crystal & space group & functional & energy of formation [eV per atom] & observed \\
\hline
trigonal SbI$_3$ & - & vdW-DF-cx & -0.3 & formation enthalpy = -100 kJ/mol (298 K) \\
marcasite-type RuSb2 & Pnnm & r²SCAN+D4 & -0.3 & formation enthalpy = -50.39 kJ/mol, or -0.1741 eV/atom (powder, high-temperature direct synthesis calorimetry) \\
alpha-Cr$_2$O$_3$ & - & PBE & -2.0 & formation enthalpy = -1140 kJ/mol (trigonal, 298 K) \\
FeCaSi$_2$O$_6$ & C2/c & LAK & -2.8 & formation enthalpy = -2838.8 kJ/mol, or -2.9422 eV/atom (hedenbergite, 298 K) \\
α-WB & I4$_1$/amd & revPBE & -0.4 & formation enthalpy = -17 kcal/mol (298 K) \\
K$_2$O$_2$ & Cmce & BLYP & -1.1 & formation enthalpy = -1.28 eV/atom (298.15 K) \\
C40 VSi$_2$ & P6$_4$22 & BEEF-vdW & -0.5 & formation enthalpy = -30 kcal/mol (298 K) \\
Cu4O3 & I41/amd & LDA & -0.7 & - \\